Calculated properties

formula, space group, case, functional, remark, result, lab value
zinc-blende CdS, "F-43m, no. 216", -, PBE, -, elastic constant C44 25.58 GPa; Poisson's ratio (Hill average) 0.354; longitudinal speed of sound in a polycrystal 4.090 km/s; transverse speed of sound in a polycrystal 1.946 km/s; elastic Debye temperature 219.6 K, "CdS (P63mc): Debye temperature = 219 K; CdS (hexagonal, P63mc): Poisson's ratio = 0.38 (293 K, polycrystal average from single-crystal data); CdS (hexagonal, point group 6mm, P63mc): longitudinal speed of sound = 4500 m/s (single crystal, extensional mode); CdS (wurtzite, P63mc): transverse speed of sound = 1.84 km/s"
CdZn2Se2Te, P3m1, -, PET-OMAD-S (machine-learned potential), without LO-TO splitting, highest zone-center phonon frequency 223 cm-1, -
3C-CSi, -, +3% biaxial strain in the (110) plane, RPBE, -, "hole mass (harmonic mean over directions) 0.487 m_e; energy relative to the unstrained cell 29.87 meV/atom; mean in-plane stress, positive in tension 14.33 GPa", "unstrained CSi (3C, F-43m): hole mass = 0.45 m_e"
VRuSi, F-43m, -, PET-OMAD-S (machine-learned potential), without LO-TO splitting, highest zone-center phonon frequency 307 cm-1, -
Heusler InPd2Sc, -, -, rev-vdW-DF2, -, density of states within about 0.2 eV of the Fermi level 0.508 states/eV per atom; mean Fermi velocity 6.411 10⁵ m/s, -
hexagonal La2O3, "P-3m1, no. 164", at 10 GPa, PBE0@PBE, -, computed band gap 6.4 eV, "La2O3 (hexagonal, P-3m1) at ambient pressure: band gap = 5.8 eV"
NiAs-type MgSe, P63/mmc, -, PW91, -, computed smallest direct gap 2.460 eV, "MgSe (zinc blende, F-43m): band gap = 4.05 eV (300 K)"
CsCl-type AlRu, -, -0.8% uniaxial strain along [110], r2SCAN, -, volume 13 Å³/atom, unstrained AlRu (Pm-3m): volume = 13.39 Å³/atom (diffraction)
rhombohedral Al4C3, R-3m, +1% biaxial strain in the (0001) plane, PBE, -, "energy relative to the unstrained cell 2.934 meV/atom; mean in-plane stress, positive in tension 3.996 GPa", -
AgBr4K3, "Pm-3m, no. 221", -, PET-OMAD-S (machine-learned potential), -, formation energy -1.4 eV/atom, -
alpha-Sn, "Fd-3m, no. 227", -1.6% uniaxial strain along [110], PBEsol, -, longitudinal speed of sound in a polycrystal 3.585 km/s; transverse speed of sound in a polycrystal 1.965 km/s; elastic Debye temperature 200.3 K, "unstrained Sn (I41/amd): transverse speed of sound = 1.7 km/s (isotropic); unstrained Sn (gray, Fd-3m): Debye temperature = 210 K; unstrained Sn (white, I41/amd): longitudinal speed of sound = 3.3 km/s (298 K)"
zinc-blende CuCl, F-43m, -, PBE, -, hole mass (harmonic mean over directions) 0.759 m_e, "hole mass = 2 m_e (from emission band temperature shift, exciton-electron collision emission)"